ZnIr2Ba2 [Immm] by DFT-LDA -> volume per atom 23 Å^3/atom
TeSe2 [C2], +1.6% uniaxial strain along [010] by optPBE-vdW (remark: doubtful: it relaxed to a cell whose proportions differ from the given one's by over 8%) -> volume per atom 30 Å^3/atom
TiPt5 [Cmmm] by SevenNet-0 (machine-learned potential) -> volume per atom 16 Å^3/atom
AuKSe2 [P4/mbm], -3% biaxial strain in the (100) plane by r2SCAN+D3(BJ) -> volume per atom 26 Å^3/atom; vs lab value: unstrained AuKSe2 (P4/mbm): volume 27.16 Å³/atom (diffraction)
VAs4 [C2/c] by DFT-LDA -> volume per atom 18 Å^3/atom
AlW3Nb4 [Pmmm] by MACE-MPA-0 (machine-learned potential) -> volume per atom 17 Å^3/atom
Ga2InN2As [P3m1], at 10 GPa by HSE06 hybrid DFT -> volume per atom 15 Å^3/atom
strontium nitride fluoride [R-3m] by r2SCAN meta-GGA -> volume per atom 19 Å^3/atom